First-principles data

[r2SCAN+rVV10] Cu2TeSe (space group P4mm): volume per atom = 20.5 Å3/atom
[r²SCAN] akimotoite (MgO₃Si) (space group No. 148): volume per atom = 8.8 Å3/atom [expt.: volume = 8.75 Å³/atom (diffraction)]